First-principles data

Compound, Symmetry, Case, Method, Remark, Calculated bandgap energy [eV], measured
Ca2 La1 P1 Si1, #99, -, r²SCAN, -, 0.16, -
ordered Sn₀.₅Ge₀.₅Te, #31, +0.8% biaxial strain in the (010) plane, rVV10, -, 0.34, -
zinc blende InP, -, -1% biaxial strain in the (001) plane, HSE06@PBE, -, 1.13, unstrained InP (F-43m): band gap = 1.42 eV (Varshni fit to 0 K)
Mg6AuAg, P4/mmm, P4/mmm order with 67% unlike pairs, PBE+D4, -, 0.00, -
O4 Ti1 V1, #65, -0.5% biaxial strain in the (010) plane, PBEsol+U, -, 1.04, -
Si-I, -, -, GW (G₀W₀@PBE), -, 1.08, "band gap = 1.11 eV (diamond, 298 K)"
BaCaZrTiO6, F-43m, on the lattice of BaPbZrTiO6, GGA-PBEsol, -, 2.36, -
PtNiSi2, Pmn21, at 12 GPa, r²SCAN, -, 0.00, -
Mo6 W1, #69, -, WC, -, 0.00, -
Ba2 Nb1 O6 Ru1, #123, at 7.5 GPa, GGA-PBEsol, -, 0.00, -
diamond (C), -, +1.5% biaxial strain in the (111) plane, PBE+D4, -, 4.44, "unstrained C (diamond, Fd-3m): band gap = 5.5 eV (298 K)"
ordered Si₀.₅Ge₀.₅, #156, "+3% biaxial strain in the (11-20) plane, other dimensions held", DFT-LDA, doubtful: the gap is so narrow that the bands may be crossed or inverted, 0.07, "Si0.5Ge0.5 (alloy, amorphous): optical gap = 1.45 eV (film, hydrogenated a-Si,Ge:H, about 50 at.% Ge, glow discharge, Tauc plot)"
hexagonal CdTe, #186, -, GW (G₀W₀@PBE), -, 1.49, "CdTe (P63mc): band gap = 1.47 eV (film, UV-Vis absorption)"
ordered Hf₀.₅Zr₀.₅Se₂, #119, -, HSE, "doubtful: the step to a band edge, which was taken from another method's bands, may not hold here", 0.48, -
Ba1 Ca1 Hf2 O6, #123, on the lattice of SrCaHf2O6, GGA-PBE, -, 3.75, -
cubic BP, -, -, GW (G₀W₀@PBE), -, 1.87, band gap = 2.0 eV (298 K)
Ge1 Mg4 O8 Si1, #216, -, LDA (VWN), -, 3.86, -
Si2 Ta1 Ti1, #65, -3% biaxial strain in the (001) plane, GGA-PBE, -, 0.00, -
Cr1 N2 Ta1, #123, +4.5% biaxial strain in the (001) plane, optB86b-vdW, -, 0.00, -
Au1 Ni1, #166, -3% biaxial strain in the (0001) plane, optB88-vdW, -, 0.00, -
Nb2 O8 V1 W1, #6, +3% uniaxial strain along [100], r²SCAN, -, 0.00, -
In4GaAlP6, P3m1, -, HSE06@PBE, -, 1.44, -
RuNiGe2, Pmn21, at 15 GPa, r²SCAN, -, 0.00, -
Li2 Nb1 S6 Ta1, #146, -, GGA-PBEsol, -, 0.92, -